First-principles data

We ran DFT (r2SCAN) on Al1 B1 O4 Sr1 [Pccn, No. 56] and found that its calculated bandgap energy is 5.0 eV. When beryllium-doped GaAs with a dopant concentration of 10^20 cm⁻³, annealed at 400 °C after growth at 900 °C, an anion share of 0.7 and a hydrogen partial pressure of 10^−1 bar is calculated with VASP (PBEsol) (remark: in holes, at the solubility limit), the doping limit in cm⁻³ (log10) is 20.89. We ran G0W0 with the Bethe-Salpeter equation (from r²SCAN) on low-pressure magnesium boron nitride and found that its calculated G0W0+BSE optical gap is 3.01 eV, its lowest direct exciton energy (G0W0+BSE) is 3.01 eV and its calculated exciton binding energy Eb accounted for in the optical band gap is 0.28 eV. We ran r²SCAN+rVV10 on a Ni1 Sn1 Th1(100) slab [F-43m, No. 216] (different surface termination, without spin polarization) (remark: may be polar) and found that its γ_surf is 1.5 J/m². We ran DFT (r2SCAN) on Ba2PbZrO6 [Fm-3m] and found that its E_f is -2.8 eV atom⁻¹. We ran DD-RSH-CAM, with the vacuum from r²SCAN on an ordered BeTe0.75Se0.25(100) slab [Pmn21, No. 31] and found that its DD-RSH-CAM ionization energy (IE) of the lowest-energy facet is 5.77 eV and its E_vac − E_CBM (DD-RSH-CAM) is 2.44 eV. We ran r²SCANh on Cu1 Ga1 La3 S7 [P63, No. 173] and found that its ρ is 4.71 g/cm^3. We ran r²SCAN+rVV10 on Zn(H2PO2)2 (zinc hypophosphite) [Pmma, No. 51] and found that its magnetic moment per atom is 0.0 Bohr magnetons per atom. We ran DFT (r2SCAN) on LaB3O6 [C2/c] and found that its energy above the lowest-energy combination of other phases is 2 meV/atom. When B2 O6 Pb1 Sn1 [R-3, No. 148] is calculated with r²SCAN+rVV10, the electron density-of-states effective mass is 0.54 m0, the m*e along the lightest axis is 0.46 m0, the electron effective mass in the heaviest direction is 0.81 m0, the energy separation to the next conduction band at the CBM is 1.61 eV, the density of states effective mass of holes mdh is 8.93 m0 and the hole effective mass in the lightest direction is 1.65 m0. When In6 O12 Te1 [R-3, No. 148] is calculated with hybrid DFT (HSE06), the calculated bandgap energy is 2.9 eV. When In1 Na5 O4 [Pmmn, No. 59] is calculated with hybrid DFT (HSE06), the calculated lowest direct bandgap is 3.31 eV. We ran DFT (r2SCAN) on Ni1 Pu1 Si3 [I4mm, No. 107] and found that its ρ is 8.20 g/cm^3, its energy above the lowest-energy combination of other phases is 0 meV/atom and its crystal binding energy relative to isolated atoms is 4.99 eV atom⁻¹. When Ca1 F7 P1 [P-1, No. 2] is calculated with DFT (r2SCAN), the volume is 12 Å³/atom. We ran r²SCAN+rVV10 on a Ga1 Li1 Na1 Pt1(100) slab [F-43m, No. 216] and found that its γ_surf is 0.7 J/m². We ran r²SCAN+U, scaled to measurement on BaZnBr4 [Pnna] and found that its Eem(Mn²⁺) from r²SCAN+U is 2.32 eV. When an Au1 Ba2 Pd1(001) slab [Pmmn, No. 59] is calculated with DFT (r2SCAN), the E_vac − EF is 1.9 eV. When Be4 N12 P6 Se1 [I-43m, No. 217] is calculated with DFT (r2SCAN), the volume is 11 Å³/atom. When AuS (gold monosulfide) [C2/m, No. 12] is calculated with r²SCAN+rVV10, the magnetic moment per atom is 0.0 Bohr magnetons per atom. We ran r²SCAN+rVV10 on AuThTe [P4/nmm] and found that its ρ is 11.30 g/cm^3, its energy above the lowest-energy combination of other phases is 63 meV/atom, its crystal binding energy relative to isolated atoms is 5.30 eV atom⁻¹ and its N(EF) is 0.86 per eV per atom. We ran DFT (r2SCAN) on La1 Mn2 Si2 [I4/mmm, No. 139] and found that its ρ is 5.48 g/cm^3, its energy above the lowest-energy combination of other phases is -80 meV/atom, its crystal binding energy relative to isolated atoms is 4.58 eV atom⁻¹ and its N(EF) is 0.58 per eV per atom. When Pd1 Sm1 Zn1 [P-62m, No. 189] is calculated with DFT (r2SCAN) (remark: 4f levels left out), the calculated bandgap energy is 0.0 eV. When BaLaGaO4 [P212121] is calculated with DFT (r2SCAN), the crystal elongation from the Wulff construction is 1.07, the flatness of the equilibrium crystal shape is 1.04, the proportion of the equilibrium particle surface occupied by the dominant facet type is 23 %, the weighted surface energy of the Wulff shape is 1.04 J/m², the formation energy E_f of 5 nm NPs is -2.865 eV atom⁻¹ and the degree of sphericity of the equilibrium crystal habit is 0.95. When 6R-calcium disilicide is calculated with DFT (r2SCAN), the E_f is -0.4 eV atom⁻¹. When it is measured, the formation enthalpy is -113 kJ/mol, or -0.392 eV per atom (give or take 0.017, at 298 K, from vapour pressures by Knudsen effusion).